When antifluorite Be2B is calculated with rVV10, the average volume per atom is 7.9 Å³ per atom. As measured, it has a volume of 8.49 Å³/atom (diffraction). We ran PBE+D3 on beta-NbPt3 and found that its average volume per atom is 15.4 Å³ per atom. When NbPt3 (P21/m) is measured, the volume is 15.35 Å³/atom (diffraction). We ran optB86b-vdW on FeB-type HfSi and found that its average volume per atom is 17.0 Å³ per atom. As measured, it has a volume of 16.97 Å³/atom (diffraction). When PbCu2O2 (space group C2/c) is calculated with B3LYP, the average volume per atom is 16.7 Å³ per atom. In experiments on PbCu2O2 (C2/c), the volume is 15.08 Å³/atom (diffraction). When CdCl2-type NiI2 is calculated with LDA, the average volume per atom is 25.1 Å³ per atom. We ran r2SCAN on BaB6 (space group Pm-3m, #221) and found that its average volume per atom is 11.1 Å³ per atom. Experimentally, BaB6 (Pm-3m) has a volume of 11.11 Å³/atom (diffraction). When L12 NbRh3 is calculated with PET-OMat (a learned potential that was trained on PBE), at its own relaxed structure and not DFT's, the average volume per atom is 14.8 Å³ per atom. Measurements on NbRh3 (Pm-3m) find a volume of 14.34 Å³/atom (diffraction). When TeCl4 (space group C2/c, #15) is calculated with B3LYP (remark: it relaxed far from the starting structure), the average volume per atom is 103.5 Å³ per atom. As measured, TeCl4 (C2/c) has a volume of 30.23 Å³/atom (diffraction).